Al5NAs2Sb2 (No. 8), at 2 GPa
functional: MS-B86bl
electronic DOS in a window of about ±0.2 eV centered on the Fermi energy: 0.074 states/eV per atom

S (No. 14), [001] axis strained by -3.6%, remaining dimensions unchanged
functional: PET-OMAD-S+D3(BJ) (machine-learned potential)
total energy per atom referenced to zero strain: 2.158 meV per atom
uniaxial tensile stress (negative in compression): -0.952 GPa

Ir6Cu3AlIn2 (No. 12), with the lattice vectors of Ag6Cu3AlIn2
functional: hybrid DFT (HSE06)
calculated Eg: 0.00 eV

ScBi3Sb2S9 (No. 156)
functional: vdW-DF2
ΔEf: -0.69 eV per atom

L10 FeNi (No. 123), -2.4% axial strain in the [001] direction
functional: DFT (r2SCAN)
total magnetic moment per atom: 1.74 μB per atom
lab value: unstrained Fe0.5Ni0.5 (alloy, Fm-3m): saturation moment per atom 1.56 μB (single crystal, 300 K, disordered, volume magnetization)

CdPb2ZnO4 (No. 44), at 5 GPa
functional: hybrid DFT (HSE06)
calculated direct gap Eg,dir: 2.357 eV
harmonic mean of the directional hole effective masses: 0.856 m₀

C10H10F6IN2P (No. 12), (100) in-plane biaxial strain of -0.5%
functional: r2SCAN+D4
remark: doubtful
harmonic mean of the directional hole effective masses: 1.695 m₀

Mg3ZnSn2Si2O12 (P1)
functional: DFT-PBEsol
effective mass of electrons: 0.36 m₀

SnHgZn2S4 (I-42m)
functional: hybrid DFT (HSE06)
mean atomic volume: 24.4 Å^3/atom

Ag4Al (R-3m)
functional: DFT (LDA)
ΔEf: -0.05 eV per atom

In3Ga4AlAs8 (No. 6), (010) in-plane biaxial strain of -1%
functional: OFR2
total energy per atom referenced to zero strain: 2.272 meV per atom
mean in-plane stress (negative in compression): -1.343 GPa

ordered Ga0.5Al0.5P (No. 8)
functional: DFT (r2SCAN)
harmonic mean of the directional hole effective masses: 0.368 m₀

Zn4CdS3Se2 (No. 160)
functional: PET-MAD-S 1.6 (machine-learned potential)
ΔEf: -0.64 eV per atom

CoPdPt6Ni6 (Cm)
functional: DFT (r2SCAN)
total magnetic moment per atom: 0.64 μB per atom

K2MoOCl5 (I4mm)
functional: hybrid DFT (HSE06)
cell length a: 7.104 angstrom
c-axis lattice parameter: 9.594 angstrom
volumetric mass density: 2.520 g/cc
average distance from each atom to its closest neighbor: 2.482 angstrom

Co2Pt (No. 12), FM spin arrangement
functional: v2-sregTM
total magnetic moment per atom: 1.30 μB per atom

Hf2TiW3C2 (P3m1)
functional: hybrid DFT (HSE06)
calculated Eg: 0.00 eV

In4Al3P4As3 (No. 160), at 0.5 GPa
functional: DFT (r2SCAN)
effective mass of electrons: 0.11 m₀

ScHfRuIn (P4mm)
functional: DFT (r2SCAN)
volumetric mass density: 9.464 g/cc
average distance from each atom to its closest neighbor: 2.857 angstrom
cell length a: 3.230 angstrom
c-axis lattice parameter: 7.387 angstrom
mean distance d_avg of the 13 nearest atoms from the Hf site: 3.043 angstrom

SrMg2Ag (No. 63)
functional: PET-OMat-S (machine-learned potential)
mean atomic volume: 27.5 Å^3/atom

NaZr2Cl6 (P-31m)
functional: DFT-PBEsol
ΔEf: -1.71 eV per atom

monoclinic fergusonite LuNbO4, +2% axial strain in the [010] direction
functional: hybrid DFT (HSE06)
cell length a: 6.957 angstrom
cell parameter along the b axis: 11.08 angstrom
c-axis lattice parameter: 5.019 angstrom
volumetric mass density: 7.636 g/cc
average distance from each atom to its closest neighbor: 1.935 angstrom
minimum first-shell distance around O: 1.843 angstrom
lab value: LuNbO4 (C2/c): a = 6.981, b = 10.827, c = 5.041 Å (single crystal, single-crystal X-ray diffraction, on the paper's own axes)

CoNi2 (C2/m)
functional: DFT-PBEsol
cell length a: 7.717 angstrom
cell parameter along the b axis: 3.460 angstrom
c-axis lattice parameter: 4.896 angstrom
volumetric mass density: 9.413 g/cc
average distance from each atom to its closest neighbor: 2.426 angstrom
conventional unit cell angle β: 107.9 °

Bi3InSe6 (No. 166), R-3m configuration, 17% heteroatomic pairs
functional: rev-vdW-DF2
ΔEf: -0.41 eV per atom